{"compound": "monoclinic Ta5NbC2N4", "space_group": "No. 8", "system": "uniaxial strain ∥ [001]: +3%", "method": "r2SCAN meta-GGA", "atomic volume [Å3/atom]": 12}
{"compound": "CsCl-type AgZn", "lab value": "volume 15.72 Å³/atom (diffraction)", "method": "PET-OMat-S (machine-learned potential)", "atomic volume [Å3/atom]": 16}
{"compound": "trigonal Cd4S3Te", "space_group": "No. 156", "system": "(0001) in-plane biaxial strain of -1.2%", "method": "PET-MAD-S 1.6 (machine-learned potential)", "atomic volume [Å3/atom]": 27}
{"compound": "NiAs-type SnCu", "space_group": "No. 194", "system": "uniaxial strain ∥ [0001]: +1%", "lab value": "unstrained SnCu (P63/mmc): volume 19.33 Å³/atom (diffraction)", "method": "DFT-LDA", "atomic volume [Å3/atom]": 18}